Fe3SnCd2 [P4/mmm, tetragonal] was studied in PBEsol, where its net magnetic moment μ equals 1.08 Bohr magnetons per atom. corundum-type V2O3 was studied in r2SCAN-L, where its net magnetic moment μ equals 0.80 Bohr magnetons per atom. Within r2SCAN, Zr2CoPtCu2In2 [P-4m2, tetragonal] is found to have a net magnetic moment μ of 0.19 Bohr magnetons per atom. Within r2SCAN+D3(BJ), Hf2VS2Se4 [Cm, monoclinic] (+2% isotropic strain within the (001) plane) is found to have a net magnetic moment μ of 0.12 Bohr magnetons per atom. Within optB86b-vdW, Ta2MnSe4 [C2/m, monoclinic] (↑↑↓) is found to have a net magnetic moment μ of 0.22 Bohr magnetons per atom. MnCu4Hg5 [P4/mmm] was studied in AM05, where its net magnetic moment μ equals 0.39 Bohr magnetons per atom. MoCu3Co2 [P-6m2] was studied in LDA, where its net magnetic moment μ equals 0.52 Bohr magnetons per atom. CrMoF6 [R-3, rhombohedral] was studied in HSE06, where its net magnetic moment μ equals 0.75 Bohr magnetons per atom. FeNi4Zn2Sn [P4/mmm, tetragonal] was studied in LDA (remark: not the ground state), where its net magnetic moment μ equals 0.41 Bohr magnetons per atom. UPdSb2 [P4/nmm, tetragonal] was studied in HSE06 (remark: not the ground state), where its net magnetic moment μ equals 0.53 Bohr magnetons per atom. PdCo2PtGe2 [Amm2] (at 1.5 GPa) was studied in r2SCAN, where its net magnetic moment μ equals 0.00 Bohr magnetons per atom. CuCr2Te4 [Fd-3m] (spins parallel) was studied in HSE12s, where its net magnetic moment μ equals 0.80 Bohr magnetons per atom. In experiments on CuCr2Te4 (Fd-3m), the net moment is 0.714 μB/atom (roughly). MnN2Se2 [C2/m] (spins parallel) was studied in rev-vdW-DF2, where its net magnetic moment μ equals 0.54 Bohr magnetons per atom. Within LDA, Y2FeC2 [C2/m, monoclinic] (magnetic ordering: ferromagnetic) is found to have a net magnetic moment μ of 0.11 Bohr magnetons per atom. Eu2BiSb2 [Immm, orthorhombic] (+1% strain applied along the [010] axis) was studied in r2SCAN, where its net magnetic moment μ equals 2.72 Bohr magnetons per atom. CoCr2SnO6 [R3, rhombohedral] was studied in HSE06, where its net magnetic moment μ equals 0.30 Bohr magnetons per atom. MnNi5Ag6 [Immm] was studied in PBEsol, where its net magnetic moment μ equals 0.45 Bohr magnetons per atom. Within PBEsol, Pd3PtNi6 [Pm, monoclinic] (ordered Pm structure with 18% unlike-atom pairs) is found to have a net magnetic moment μ of 0.54 Bohr magnetons per atom. Cs2KTiF6 [Fm-3m, cubic] was studied in r2SCAN-L, where its net magnetic moment μ equals 0.10 Bohr magnetons per atom. La6Mn2InGaS14 [P3] (spins ferromagnetic) was studied in HISS, where its net magnetic moment μ equals 0.42 Bohr magnetons per atom. Within HSE03, Eu4PdCuZn2 [P-6m2] is found to have a net magnetic moment μ of 3.69 Bohr magnetons per atom. Within rev-vdW-DF2, H2CoO2 [P-3m1] is found to have a net magnetic moment μ of 0.60 Bohr magnetons per atom. VSnSe3Te [Pm, monoclinic] (lattice parameters set to VPtSe3Te values) was studied in r2SCAN+D3(BJ), where its net magnetic moment μ equals 0.24 Bohr magnetons per atom. MnNi2 [C2/m] (+2.25% uniaxial strain along [010], other dimensions held) was studied in N12, where its net magnetic moment μ equals 0.00 Bohr magnetons per atom. Within PBEsol, Ti2CoAl2 [R3m, rhombohedral] is found to have a net magnetic moment μ of 0.07 Bohr magnetons per atom. Within HSE06, Cd2Mn2SeTe3 [P3m1, trigonal] (lattice parameters set to Cd2Zn2SeTe3 values) is found to have a net magnetic moment μ of 1.25 Bohr magnetons per atom. 2H-CuCrO2 (-1.5% isotropic strain within the (0001) plane) was studied in PBEsol+SOC, where its net magnetic moment μ equals 0.75 Bohr magnetons per atom. Co5Fe [Cmmm, orthorhombic] was studied in PBEsol+SOC, where its net magnetic moment μ equals 1.78 Bohr magnetons per atom. Fe3Ir3Co8 [Cmmm, orthorhombic] (-3% strain applied along the [010] axis) was studied in r2SCAN, where its net magnetic moment μ equals 1.86 Bohr magnetons per atom. FePt3Cd2 [P4/mmm, tetragonal] was studied in WC, where its net magnetic moment μ equals 0.60 Bohr magnetons per atom. MnRe2O8 [P-3m1, trigonal] was studied in OFR2 (remark: not the ground state), where its net magnetic moment μ equals 0.45 Bohr magnetons per atom. L12 FePt3 [Pm-3m] (at 10 GPa) was studied in rSCAN (remark: not the ground state), where its net magnetic moment μ equals 1.16 Bohr magnetons per atom. Experiment gives Fe0.25Pt0.75 (alloy, Fm-3m) at ambient pressure a saturation moment per atom of 0.94 μB (4.2 K, magnetization).